Computed values

1. MnBaAs2O8 (100) in C2/m, no. 12, 4.0 Å film: PBEsol+SOC (remark: not the ground state) largest local spin magnetic moment μ_spin 1.104 Bohr magnetons, maximum absolute local orbital moment 0.006 Bohr magnetons
2. TiRu2Si, (110) film, about 15 Å thick, with Ge for the outermost Si: HSE DOS near EF (about ±0.2 eV) 0.188 states/eV per atom
3. beta-AlLiH4 (001), 5.2 Å film: rev-vdW-DF2 electron affinity χ 2.21 eV
4. Mn5Si3-type Nb5Si3, scandium-on-niobium substitution (8-fold site), 1 in 20: r²SCAN+rVV10 energy of substitution 0.39 eV
5. Co8Zr3Sc in R3m, no. 160: GGA-PBEsol DOS near EF (about ±0.4 eV) 1.242 states/eV per atom
6. IrBaO3 in C2/c, no. 15, potassium-on-barium substitution (10-fold site), 1 in 6: vdW-DF2 (remark: doubtful: it includes the strain energy of another functional's geometry) energy of substitution 3.03 eV
7. PtTiSnSe6 in P312, no. 149: r²SCAN+D3(BJ) (remark: doubtful: the cell and its end members may not have kept one structure) enthalpy of mixing ΔH_mix from the P-31m end members SnPt2Se6 and SnTi2Se6 43.38 meV atom⁻¹
8. LaYCu2O4 in P-3m1, (11-20) surface, 7.3 Å film: HISS+SOC calculated lowest direct bandgap 3.938 eV
9. AgCuS in Pnma, (100) surface, 4.0 Å film: HSE calculated Eg 0.39 eV [experimental value: bulk AgCuS (room-temperature orthorhombic (beta), Cmc21): band gap = 0.9 eV (optical diffuse reflectance)]
10. CuGeO3 in C2/m, sheet, 1 layer: r²SCAN (remark: not the ground state) electron affinity χ 5.62 eV
11. AlTi3 in P63/mmc, no. 194, niobium-on-aluminum substitution, 1 in 6: PET-OMAD-S (machine-learned potential) energy of substitution 1.52 eV
12. α-ThSi2-type CaSi2, barium-on-calcium substitution, 1 in 10: r²SCAN+SOC DOS near EF (about ±0.4 eV) 0.269 states/eV per atom
13. Ti3Co5 in Pbam, neutral H interstitial, 32-atom cell: r²SCAN (remark: doubtful) DOS near EF (about ±0.4 eV) 0.645 states/eV per atom, spin polarization P close to the Fermi level -3.62 %, largest local spin magnetic moment μ_spin 1.531 Bohr magnetons
14. Cd4NaAs3 (11-20) in R-3m, no. 166, 8.9 Å film: HSE calculated Eg 0.56 eV
15. LiH3Se2O6 in P1, no. 1: HSE cell parameter a 5.489 Å, lattice constant b 6.196 Å, unit-cell parameter c 8.383 Å
16. AlZn5Ag4 (110) in P4/mmm, no. 123, 3.9 Å film: HISS E_vac − EF 4.33 eV